C6H8Cl2O4Pb2 (P21/c): theory against experiment

Volume
- calculated, r²SCAN+rVV10: 11.16 Å³/atom
- expt.: 11.44 Å³/atom (296 K, diffraction)